Formula; Space group; Case; Method; Remark; Calculated band gap E_g [eV]; expt.
AlIn2P2As; P3m1, No. 156; -1.5% biaxial strain in the (0001) plane; r2SCAN; -; 1.35; -
In6AlN3Sb4; Cm; at 0.5 GPa; HSE06; -; 0.00; -
LuCo3P2; P6/mmm; -; PBE; -; 0.00; -
ordered LiTa0.5Nb0.5O3; R3, No. 146; -; LAK; -; 4.13; -
ScTaCl8; P2; +6.75% shear strain between [010] and [100]; PBE+D3(BJ); -; 2.06; -
rhombohedral barium titanium oxide; -; +2% uniaxial strain along [0001]; HSE06; -; 4.12; unstrained BaTiO3 (P4mm): band gap = 3.4 eV
rhombohedral caesium germanium iodide; -; -; r2SCAN; -; 1.07; band gap = 1.6 eV
ordered Sn0.25Si0.75; P3m1, No. 156; -; r2SCAN; -; 0.19; -
ordered CdSe0.2Te0.8; I-4, No. 82; +1.5% uniaxial strain along [110]; HSE06@PBE; -; 1.38; unstrained CdSe0.2Te0.8 (alloy, F-43m): band gap = 1.43 eV (photoluminescence)
Mn3CrO8; C2/m, No. 12; -; optB88-vdW; -; 0.00; -
FeGa4; Im-3m; -; r2SCAN; doubtful; 0.00; -
tripotassium arsenide; P63/mmc, No. 194; on the lattice of K3P; PBEsol0; -; 1.48; -
antifluorite dipotassium telluride; -; -; HSE06; -; 2.80; -
Sc2Ge2Se2S3; P3m1, No. 156; -1% biaxial strain in the (0001) plane; PBEsol0; -; 2.00; -
AgLi2F3; C2/m, No. 12; -; HSE06@PBE; -; 4.01; -
lead metastannate; P4mm, No. 99; -; r2SCANh; -; 2.50; PbSnO3 (Fd-3m): band gap = 2.8 eV (powder, UV-vis diffuse reflectance)